Calculated properties

Compound; Space group; System; Theory; Remark; Result; measured
Eu2H3Br; P-3m1, no. 164; -; vdW-DF-cx+U+SOC; -; "largest on-site spin moment 6.699 Bohr magnetons; maximum magnitude of the site-projected orbital moment 0.021 Bohr magnetons"; -
Ti4InSiC2; P-6m2, no. 187; -; DFT (PBEsol); without LO-TO splitting; highest optical phonon frequency at Γ 648 cm⁻¹; -
LiAg3Cd2Ge2S4Se4; C2; -; r2SCAN meta-GGA; -; mh* (harmonic average over directions) 0.429 m_e; -
Sr4In2Au6Sn3Ge5; Fmm2, no. 42; -; r2SCAN meta-GGA; -; formation energy -0.5 eV per atom; -
V2PdCu; P4/mmm, no. 123; -; r2SCAN meta-GGA; -; "elastic tensor component C13 151.6 GPa; elastic tensor component C33 296.9 GPa; elastic tensor component C44 117.8 GPa; Hill-averaged Poisson ratio 0.334"; -
ZnSc3AsTe4; P1, no. 1; -; r2SCANh; -; theoretical band gap 2.3 eV; -
PtMo2Se4Te2; P-6m2, no. 187; -; r2SCAN+D3(BJ); -; atomic volume 23 A^3/atom; -
Cr4RhPt; F-43m, no. 216; -; r2SCAN meta-GGA; -; electronic density of states near the Fermi level (within about 0.2 eV) 0.833 states/eV per atom; -
Y2Pt3PdGa2; P3m1, no. 156; -; HSE06 hybrid DFT; -; atomic volume 19 A^3/atom; -
CdSe; P4_2/mnm, no. 136; +1.5% biaxial strain in the (100) plane; HSE06 hybrid DFT; -; atomic volume 31 A^3/atom; unstrained CdSe (P63mc): volume = 28.05 Å³/atom (diffraction)
KYSiSe2S2; P2_1, no. 4; -; DFT-LDA; doubtful; electron band mass 1.47 m_e; -
CoAg3Cu4; P2/m, no. 10; -; SevenNet-0 (machine-learned potential); without LO-TO splitting; highest optical phonon frequency at Γ 226 cm⁻¹; -
ordered Nb0.5Ta1.5C; C2/m, no. 12; -; r2SCAN meta-GGA; -; "length of lattice vector a 9.905 Å; lattice constant b 6.239 Å; c-axis lattice parameter 7.327 Å; density 13.13 g/cm³; average nearest-neighbor distance ⟨dNN⟩ 2.191 Å; interaxial angle β in the conventional cell 132.5 degrees"; -
Ti2MnF9; P-3m1; -; TM; -; "electronic density of states near the Fermi level (within about 0.4 eV) 0.395 states/eV per atom; spin polarization P close to the Fermi level 77.40 %; largest on-site spin moment 4.537 Bohr magnetons"; -
ScIrAl; P-62m, no. 189; -; PET-OMat-S (machine-learned potential); "doubtful: it relaxed to a cell whose proportions differ from the given one's by over 8%; without LO-TO splitting"; highest optical phonon frequency at Γ 359 cm⁻¹; -
MgMnTeO6; P312, no. 149; -; r2SCAN meta-GGA; not the ground state; formation energy -1.9 eV per atom; -
ordered PbSe0.8Te0.2; R3m, no. 160; -; r2SCAN meta-GGA; -; atomic volume 40 A^3/atom; -
Pd3Cu3Ga2; Pmmm; -; HSE06 hybrid DFT; without LO-TO splitting; highest optical phonon frequency at Γ 227 cm⁻¹; -
Pd6NiAg; P4/mmm; -0.5% uniaxial strain along [001]; EAM (force field); -; "energy difference ΔE with respect to the unstrained lattice 0.084 meV atom⁻¹; applied uniaxial stress (σ > 0 for tension) -0.365 GPa"; -
AlMo; R-3m; -; r2SCAN meta-GGA; -; atomic volume 15 A^3/atom; -
IrGa2Al6; P-62m, no. 189; -; mBEEF; -; formation energy -0.3 eV per atom; -
AcCd2BiO6; R3, no. 146; R3 order with 40% unlike pairs; HSE06 hybrid DFT; -; theoretical band gap 2.1 eV; -
Ag2Cu2Zn; R-3m, no. 166; -; WC; -; theoretical band gap 0.0 eV; -
CrNi3S6; R-3, no. 148; on the lattice of CrMn3S6; DFT (PBEsol); -; "average nearest-neighbor distance ⟨dNN⟩ 2.261 Å; average Ni-site bond length (6 nearest neighbors) 2.275 Å"; -
ZrRhPdPt; Pmmm, no. 47; -; DFT-LDA; -; atomic volume 15 A^3/atom; -
Cr5Ni3; Cmmm, no. 65; -; DFT (PBEsol); -; softest optical mode frequency at q = 0 (negative if unstable) 137.3 cm⁻¹; -
Ag4SiGeS6; Cm, no. 8; at 8 GPa; DD-RSH-CAM; -; theoretical band gap 2.4 eV; -
Nb2AlMo; Fm-3m, no. 225; -; MS1; -; "electronic density of states near the Fermi level (within about 0.2 eV) 1.035 states/eV per atom; avg. Fermi velocity vF 3.075 10⁵ m/s"; -
Cs3MoO3Cl3; R3; -; TM; doubtful: it includes the strain energy of another functional's geometry; formation energy -2.0 eV per atom; -
Ca4Mg4Si3Ge; I4mm; -; SOGGA11; -; atomic volume 25 A^3/atom; -
KSbN2; Fd-3m, no. 227; -; DFT-LDA; -; atomic volume 22 A^3/atom; -
ordered GeSe0.5Te0.5; -; free-standing 2D crystal, +3% uniaxial strain along a shortest lattice vector; DFT-LDA; doubtful; conduction band minimum below the vacuum level 4.0 eV; -